Calculations on Hf2SSe3 [P3m1] (-1% biaxial strain in the (0001) plane) with B3LYP yield a calculated bandgap energy of 1.3 eV. Experimentally, unstrained Hf2SSe3 (alloy, P-3m1) has a band gap of 1.35 eV (300 K, optical absorption edge).

With DFT (r2SCAN), we obtain for Fe₄Ni [C2/m] ((100)-plane biaxial strain: +3%) a DOS(E_F) of 0.736 states/eV per atom, a spin polarization around the Fermi energy of -63.31 % and a highest spin magnetic moment among all atomic sites of 2.949 μB.

Calculations on BeAg₄O₆ [R3̄m] with DFT (PBEsol) (remark: doubtful: it includes the strain energy of another functional's geometry) yield a ΔE_f of -0.4 eV per atom.

Calculations on GaAlNAs [Cm] (Cm order with 50% unlike pairs) with DFT (PBEsol) yield a density of states N(E) averaged over approximately E_F ± 0.4 eV of 0.061 states/eV per atom and an energy per atom referenced to the Pm atomic arrangement of 0.361 meV/atom.

With PET-OMat-S (machine-learned potential), we obtain for InGaTe₂ [I222] ((010)-plane biaxial strain: +2%) an average volume per atom of 32 Å³/atom.

With mBJ, we obtain for Y₅LuTa₂O₁₄ [C2/m] an orientationally averaged effective hole mass (harmonic average) of 2.857 m₀.

Calculations on CoPt [P6₃/mmc] with EAM (force field) yield a C44 of 60.45 GPa, a Hill-averaged Poisson ratio of 0.371, a polycrystalline longitudinal sound velocity of 4.430 km s⁻¹, an isotropic aggregate V_S of 2.009 km s⁻¹ and an elastic Debye temperature θ_D of 287.7 K.

With DFT (PBEsol), we obtain for Cs₂Pd₃Se₄ [Fddd] an average volume per atom of 28 Å³/atom.

With RPBE+D3, we obtain for InAuS₃ [C2/c] (remark: doubtful: it includes the strain energy of another functional's geometry) a ΔE_f of -0.3 eV per atom.

Calculations on an ultrathin sheet of TiOCl (with the lattice vectors of VOCl) with PW91 yield a WF of 5.3 eV.

With SevenNet-0 (machine-learned potential), we obtain for Ba₃Ti₂SnO₉ [Pmm2] (+0.8% strain applied along the [100] axis) a strain energy of 0.540 meV/atom and an axial stress under uniaxial loading (tensile positive) of 1.550 GPa.

Calculations on InGa₃Sb₄ [P3m1] with PBEsol+D3(BJ) yield an average volume per atom of 29 Å³/atom.